Benchmark for NaYNiWO6 (P21)

Néel temperature. Calculations give 12 K with r2SCAN+U. In the lab it is 21 K (double perovskite, incommensurate sinusoidal spin order).

Volume. Calculations give 11.33 Å³/atom with r2SCAN+U and 11.26 Å³/atom with r2SCAN meta-GGA. Measurements give 11.32 Å³/atom (300 K, diffraction).